Computed values

Q: What does MEAM (force field) give for trigonal PdNi [P-3m1]?
A: The elastic modulus C44 is 48.90 GPa.

Task: estimate the PET-MAD-S 1.6 (machine-learned potential) result for tetragonal ordered ZnS0.2Se0.8 [I-4m2].
Answer: elastic modulus C44 41.72 GPa, Poisson's ratio (Voigt–Reuss–Hill average) 0.291, speed of sound (longitudinal, polycrystalline) 4.536 km/s, transverse acoustic velocity vT in polycrystalline form 2.464 km/s and Debye temperature ΘD from the average sound velocity 291.7 K

Task: estimate the MACE-MPA-0 (machine-learned potential) result for rhombohedral Hf2CO [R-3m].
Answer: elastic modulus C44 93.09 GPa, Poisson's ratio (Voigt–Reuss–Hill average) 0.280, speed of sound (longitudinal, polycrystalline) 5.241 km/s, transverse acoustic velocity vT in polycrystalline form 2.899 km/s and Debye temperature ΘD from the average sound velocity 417.8 K

Q: What does PET-OMat-S (machine-learned potential) give for trigonal ordered Sn0.5Ge0.25Si0.25 [P3m1]?
A: The elastic modulus C44 is 21.95 GPa, the Poisson's ratio (Voigt–Reuss–Hill average) is 0.270 and the Vickers hardness predicted by an empirical model is 3.868 GPa.

Q: What does SevenNet-0 (machine-learned potential) give for hexagonal Zr4AlPb [P-6m2]?
A: The elastic modulus C44 is 12.40 GPa, the Poisson's ratio (Voigt–Reuss–Hill average) is 0.415, the speed of sound (longitudinal, polycrystalline) is 3.895 km/s, the transverse acoustic velocity vT in polycrystalline form is 1.482 km/s and the Debye temperature ΘD from the average sound velocity is 178.2 K.

Q: What does MACE-MPA-0+D3(BJ) (machine-learned potential) give for Al2CS [P3m1]?
A: The elastic modulus C44 is 32.22 GPa, the Poisson's ratio (Voigt–Reuss–Hill average) is 0.286, the speed of sound (longitudinal, polycrystalline) is 8.258 km/s, the transverse acoustic velocity vT in polycrystalline form is 4.523 km/s and the Debye temperature ΘD from the average sound velocity is 605.8 K.

Task: estimate the PBE+D3(BJ) result for trigonal Zn2PBr [P3m1] (remark: doubtful).
Answer: elastic modulus C44 6.26 GPa and Poisson's ratio (Voigt–Reuss–Hill average) 0.354

Q: What does PET-OMAD-S+D3(BJ) (machine-learned potential) give for Cd2Zn2S3Te [P3m1]?
A: The elastic modulus C44 is 15.99 GPa, the Poisson's ratio (Voigt–Reuss–Hill average) is 0.366, the speed of sound (longitudinal, polycrystalline) is 4.073 km/s, the transverse acoustic velocity vT in polycrystalline form is 1.872 km/s and the Debye temperature ΘD from the average sound velocity is 220.5 K.

Q: What does MACE-MPA-0 (machine-learned potential) give for hexagonal TiMoN2 [P-6m2]?
A: The elastic modulus C44 is 86.10 GPa and the Poisson's ratio (Voigt–Reuss–Hill average) is 0.321.

Q: What does PET-MAD-S 1.6 (machine-learned potential) give for tetragonal TaNbN [P4/nmm]?
A: The elastic modulus C44 is 107.6 GPa, the Poisson's ratio (Voigt–Reuss–Hill average) is 0.292, the speed of sound (longitudinal, polycrystalline) is 5.728 km/s, the transverse acoustic velocity vT in polycrystalline form is 3.104 km/s and the Debye temperature ΘD from the average sound velocity is 438.1 K.

Task: estimate the MEAM (force field) result for tetragonal CoNi4Al5 [P4/mmm].
Answer: elastic modulus C44 118.2 GPa, Poisson's ratio (Voigt–Reuss–Hill average) 0.287, speed of sound (longitudinal, polycrystalline) 6.619 km/s, transverse acoustic velocity vT in polycrystalline form 3.617 km/s and Debye temperature ΘD from the average sound velocity 526.1 K

Task: estimate the DFT (PBE) result for YAlN2 [P4/mmm].
Answer: elastic modulus C44 144.0 GPa

Task: estimate the SevenNet-0 (machine-learned potential) result for InGaAl2O6 [R32].
Answer: elastic modulus C44 65.85 GPa, frequency of the highest optical mode at Γ in the computed cell 683.0 1/cm, Poisson's ratio (Voigt–Reuss–Hill average) 0.332, speed of sound (longitudinal, polycrystalline) 7.382 km/s, transverse acoustic velocity vT in polycrystalline form 3.706 km/s and Debye temperature ΘD from the average sound velocity 570.7 K

Q: What does MACE-MPA-0 (machine-learned potential) give for trigonal Ga3PAsSb [P3m1]?
A: The elastic modulus C44 is 27.57 GPa, the Poisson's ratio (Voigt–Reuss–Hill average) is 0.281, the Vickers hardness predicted by an empirical model is 4.499 GPa, the speed of sound (longitudinal, polycrystalline) is 4.468 km/s, the transverse acoustic velocity vT in polycrystalline form is 2.466 km/s and the Debye temperature ΘD from the average sound velocity is 281.0 K.

Q: What does PET-MAD-S 1.6 (machine-learned potential) give for IrAuIn4 [R-3m]?
A: The elastic modulus C44 is 18.99 GPa.

Task: estimate the DFT (PBE) result for tetragonal YScN2 [P4/mmm].
Answer: elastic modulus C44 138.7 GPa, Poisson's ratio (Voigt–Reuss–Hill average) 0.195, speed of sound (longitudinal, polycrystalline) 8.316 km/s, transverse acoustic velocity vT in polycrystalline form 5.117 km/s and Debye temperature ΘD from the average sound velocity 710.5 K

Task: estimate the DFT (PBEsol) result for rhombohedral K4CdAs2 [R-3m].
Answer: elastic modulus C44 4.92 GPa, Poisson's ratio (Voigt–Reuss–Hill average) 0.289, speed of sound (longitudinal, polycrystalline) 3.147 km/s, transverse acoustic velocity vT in polycrystalline form 1.715 km/s and Debye temperature ΘD from the average sound velocity 170.3 K

Task: estimate the DFT (PBEsol) result for wurtzite CdSe [P63mc].
Answer: elastic modulus C44 12.88 GPa, Poisson's ratio (Voigt–Reuss–Hill average) 0.368, speed of sound (longitudinal, polycrystalline) 3.566 km/s, transverse acoustic velocity vT in polycrystalline form 1.627 km/s and Debye temperature ΘD from the average sound velocity 179.5 K
In the lab, it shows a C44 of 13 GPa (hexagonal, 298 K, ultrasound), a Poisson's ratio of 0.37, a longitudinal speed of sound of 3.68 km/s (polycrystal, 295 K, ultrasonic pulse-echo), a transverse speed of sound of 1540 m/s (hexagonal, class 6mm, piezoelectrically stiffened shear mode v4D) and a Debye temperature of 181 K.

Q: What does PET-OMAD-S (machine-learned potential) give for rhombohedral NbSiC2 [R3m]?
A: The elastic modulus C44 is 45.98 GPa, the Poisson's ratio (Voigt–Reuss–Hill average) is 0.328, the speed of sound (longitudinal, polycrystalline) is 7.766 km/s, the transverse acoustic velocity vT in polycrystalline form is 3.932 km/s and the Debye temperature ΘD from the average sound velocity is 570.6 K.

Q: What does MACE-MPA-0 (machine-learned potential) give for hexagonal Zr6CoInSb [P-62m]?
A: The elastic modulus C44 is 62.85 GPa and the frequency of the highest optical mode at Γ in the computed cell is 211.7 1/cm.

Task: estimate the Stillinger-Weber (force field) result for rhombohedral ordered CdS0.2Se0.4Te0.4 [R3m].
Answer: elastic modulus C44 24.80 GPa, Poisson's ratio (Voigt–Reuss–Hill average) 0.273, speed of sound (longitudinal, polycrystalline) 3.835 km/s, transverse acoustic velocity vT in polycrystalline form 2.142 km/s and Debye temperature ΘD from the average sound velocity 229.8 K

Task: estimate the PET-OMAD-S (machine-learned potential) result for trigonal Ge11Si [P3m1].
Answer: elastic modulus C44 36.42 GPa

Q: What does DFT (PBE) give for half-Heusler TiNiSi?
A: The elastic modulus C44 is 102.5 GPa, the Poisson's ratio (Voigt–Reuss–Hill average) is 0.253, the speed of sound (longitudinal, polycrystalline) is 7.366 km/s, the transverse acoustic velocity vT in polycrystalline form is 4.238 km/s and the Debye temperature ΘD from the average sound velocity is 575.5 K.

Task: estimate the MACE-MPA-0+D3(BJ) (machine-learned potential) result for rhombohedral ScSbSe2Te [R3m].
Answer: elastic modulus C44 30.37 GPa

Q: What does PET-OMat-S (machine-learned potential) give for rhombohedral Co3PtSi4 [R3]?
A: The elastic modulus C44 is 70.89 GPa and the Poisson's ratio (Voigt–Reuss–Hill average) is 0.337.

Q: What does r2SCAN meta-GGA give for trigonal ordered Si0.5Sn0.25Ge0.25 [P31m]?
A: The elastic modulus C44 is 39.88 GPa, the Poisson's ratio (Voigt–Reuss–Hill average) is 0.218, the Vickers hardness predicted by an empirical model is 7.646 GPa, the speed of sound (longitudinal, polycrystalline) is 5.735 km/s, the transverse acoustic velocity vT in polycrystalline form is 3.445 km/s and the Debye temperature ΘD from the average sound velocity is 392.9 K.

Q: What does EAM (force field) give for rhombohedral PtAg3Cu4 [R3m]?
A: The elastic modulus C44 is 32.55 GPa.

Task: estimate the DFT (PBEsol) result for hexagonal RbPb2AsBr2 [P-6m2].
Answer: elastic modulus C44 19.15 GPa, Poisson's ratio (Voigt–Reuss–Hill average) 0.307, speed of sound (longitudinal, polycrystalline) 2.772 km/s, transverse acoustic velocity vT in polycrystalline form 1.463 km/s and Debye temperature ΘD from the average sound velocity 152.7 K

Q: What does MACE-MPA-0 (machine-learned potential) give for MgSn2Br6 [P-31m]?
A: The elastic modulus C44 is 12.24 GPa, the Poisson's ratio (Voigt–Reuss–Hill average) is 0.366, the speed of sound (longitudinal, polycrystalline) is 3.073 km/s, the transverse acoustic velocity vT in polycrystalline form is 1.414 km/s and the Debye temperature ΘD from the average sound velocity is 148.1 K.

Task: estimate the MEAM (force field) result for tetragonal CoCu2 [I4/mmm].
Answer: elastic modulus C44 79.17 GPa

Q: What does PET-OMat-S+D3(BJ) (machine-learned potential) give for hexagonal PbZnTe2 [P63mc]?
A: The elastic modulus C44 is 5.57 GPa and the Poisson's ratio (Voigt–Reuss–Hill average) is 0.317.

Q: What does MACE-MPA-0 (machine-learned potential) give for rhombohedral CdCoO2 [R-3m]?
A: The elastic modulus C44 is 61.00 GPa.